ruthenia [P4$_{2}$/mnm, #136] (+0.5% biaxial strain parallel to (110)) was studied in r2SCAN meta-GGA, where its lattice constant a equals 4.489 Å, its lattice constant c equals 3.128 Å, its density equals 7.011 g/cm³, its mean distance to the nearest neighbour equals 1.940 Å, its shortest distance from Ru to its first shell of neighbours equals 1.934 Å and its longest distance from Ru to its first shell of neighbours equals 1.996 Å. In experiments on unstrained RuO2 (P42/mnm), the density is 7.2 g/cm³ (293 K). In experiments on unstrained RuO2 (tetragonal, P42/mnm), a = 4.51, c = 3.11 Å.
cadmium zinc selenide (CdZnSe$_{2}$) [P3m1, #156] was studied in DFT (PBEsol), where its calculated band gap equals 0.6 eV. Experiment gives CdZnSe2 (alloy, F-43m) a band gap of 2.1 eV (experimental value quoted from Adachi's 2009 compilation).
Within HSE06 hybrid DFT, barium strontium tin chloride (BaSrSn$_{2}$Cl$_{12}$) [R-3m, #166] is found to have a calculated band gap of 3.7 eV.
Within DD-r²SCANH, C$_{9}$H$_{11}$NO$_{3}$ [P1, #1] (at p = 2 GPa) is found to have a calculated band gap of 6.0 eV.
Within rVV10, niobium tungsten molybdenum sulfide (NbWMoS$_{6}$) [Cm, #8] (lattice parameters set to NbWMoSe$_{6}$ values) is found to have a calculated band gap of 0.0 eV.
Within DFT-LDA, iron zinc germanide (Fe$_{3}$ZnGe$_{2}$) [P6/mmm, #191] (remark: doubtful: it includes the strain energy of another functional's geometry) is found to have a formation energy of -0.1 eV per atom.
potassium silver thallium selenide (KAg$_{2}$TlSe$_{2}$) [P-3m1, #164] was studied in DFT (PBEsol), where its bulk modulus equals 36 GPa.
Within PET-OMAD-S (machine-learned potential), niobium titanium silicide (Nb$_{2}$Ti$_{3}$Si$_{4}$) [P2$_{1}$/c, #14] is found to have a shear modulus (Hill average) of 103.2 GPa, a Young's modulus (Hill average) of 254.1 GPa, a Poisson's ratio (Hill average) of 0.232, a longitudinal speed of sound in a polycrystal of 7.337 km/s, a transverse speed of sound in a polycrystal of 4.337 km/s and an elastic Debye temperature of 581.8 K.
CdZn3S2Te2 [R3m] was studied in Stillinger-Weber (force field), where its bulk modulus equals 86 GPa.
CrAl intermetallic [Fd-3m, #227] (-1.5% biaxial strain parallel to (110)) was studied in rMS-RPBEl, where its magnetic moment equals 0.0 μB per atom.
Within MACE-MPA-0 (machine-learned potential), FePt$_{2}$Ni intermetallic [P4/mmm, #123] is found to have a volume of 14 Å³ per atom.
Within HISS, Na$_{2}$Li$_{2}$CaBi$_{2}$ intermetallic [R-3m, #166] is found to have an electron effective mass of 0.09 electron masses.